First-principles data

Within revTPSS, LaRhGe [I41md] is found to have a DOS near EF (about ±0.2 eV) of 0.601 states/eV per atom.
CoNiB2 [Pmn2_1, #31] was studied in r2SCAN meta-GGA, where its DOS near EF (about ±0.2 eV) equals 0.412 states/eV per atom.
Within SOGGA, KRb3AuICl2 [Pm, #6] is found to have a theoretical band-gap energy of 3.21 eV.
CaLa2Ga3 [P4/mmm, #123] (uniaxial [001] strain of -2.4%) was studied in GGA-PBEsol, where its DOS near EF (about ±0.2 eV) equals 0.787 states/eV per atom, its E(ε) − E(0) equals 0.949 meV per atom and its longitudinal stress in uniaxial tension (+) or compression (−) equals -0.635 GPa.
Ba2CoGa [R3m, #160] ([11-20] axis strained by +1%, remaining dimensions unchanged) was studied in r2SCAN meta-GGA, where its DOS near EF (about ±0.2 eV) equals 1.190 states/eV per atom, its E(ε) − E(0) equals 0.310 meV per atom and its longitudinal stress in uniaxial tension (+) or compression (−) equals 0.299 GPa.
Measurements on unstrained Mn3Ge (hexagonal, breathing kagome, P63/mmc) find an ordered moment of 2.2 μB (for Mn, 10 K, polarized neutron diffraction). hexagonal Mn3Ge [P63/mmc] (-2.25% uniaxial strain along [0001], other dimensions held) was studied in HSE06 hybrid DFT, where its DOS near EF (about ±0.2 eV) equals 0.485 states/eV per atom, its degree of spin polarisation around EF equals -55.35 %, its maximum local spin moment equals 4.230 μB, its E(ε) − E(0) equals 2.976 meV per atom and its longitudinal stress in uniaxial tension (+) or compression (−) equals -2.534 GPa.
AlGa3Se4Te2 [Cm] was studied in HSE06 hybrid DFT, where its volume per atom equals 28.1 Å3/atom.
rocksalt HfC [Fm-3m, #225] (+2% biaxial strain parallel to (111)) was studied in GGA-PBEsol, where its DOS near EF (about ±0.2 eV) equals 0.148 states/eV per atom, its E(ε) − E(0) equals 15.95 meV per atom and its average in-plane stress (tensile positive) equals 10.17 GPa.
Zr2N2Te [P6_3/mmc, #194] (biaxially strained by +2% in the (0001) plane, cell otherwise fixed) was studied in HSE06 hybrid DFT, where its DOS near EF (about ±0.2 eV) equals 0.044 states/eV per atom, its E(ε) − E(0) equals 13.93 meV per atom and its average in-plane stress (tensile positive) equals 6.415 GPa.
VNO5 [P4/nmm, #129] was studied in BEEF-vdW, where its volume per atom equals 11.5 Å3/atom.
Within mBEEF, K2TeO4 [I4/mmm, #139] is found to have an electron band mass of 0.68 m_0.
ZrNbCN [P2_1/m, #11] was studied in r2SCAN meta-GGA, where its theoretical band-gap energy equals 0.00 eV.
NaAg4Br5 [I4/mmm, #139] (+0.8% biaxial strain parallel to (001)) was studied in vdW-DF-C09, where its E(ε) − E(0) equals 0.833 meV per atom and its average in-plane stress (tensile positive) equals 0.670 GPa.
Cs2CuAuO4 [Amm2] was studied in r2SCAN meta-GGA, where its directionally averaged hole effective mass (harmonic mean) equals 2.078 m_0.
rhombohedral Ca3SiO5 (-3.6% biaxial strain parallel to (10-10)) was studied in rigid-ion Morse (force field), where its E(ε) − E(0) equals 20.91 meV per atom and its average in-plane stress (tensile positive) equals -6.803 GPa.
Within GGA-PBEsol, BeCN2 [I-4m2] is found to have an electron band mass of 0.75 m_0.